Calculations on cubic Ba2BiTaO6 (Fm-3m) (-1.5% uniaxial strain along [001]) with HSE06@PBE yield a calculated band-gap energy of 3.8 eV. Measurements on Ba2BiTaO6 (R-3) find a band gap of 3.2 eV (film, 40 nm, optical absorption).